Computed values

LDA gives AlMoCo<sub>4</sub> (#216) a DOS within ~0.2 eV of E<sub>F</sub> of 1.394 states/eV per atom and a maximum atom-resolved spin moment of 0.001 Bohr magnetons.
LDA predicts that stannite-type Cu<sub>2</sub>FeSnSe<sub>4</sub> (+1% biaxial strain in the (001) plane) has a magnetization M of 0.00 Bohr magnetons per atom.
PBE gives an atomically thin sheet of AlPN<sub>2</sub> (-0.8% biaxial strain in its plane) an average nearest-neighbor distance ⟨d<sub>NN</sub>⟩ of 1.716 Å, a z<sub>max</sub> − z<sub>min</sub> of the atomic positions of 3.636 Å, a minimum distance from P to its nearest neighbors of 1.641 Å and a maximum distance from P to its first-shell neighbors of 1.765 Å.
WC predicts that alpha-Fe has a magnetization M of 2.12 Bohr magnetons per atom. As measured, it has a saturation moment per atom of 2.22 μB (magnetization).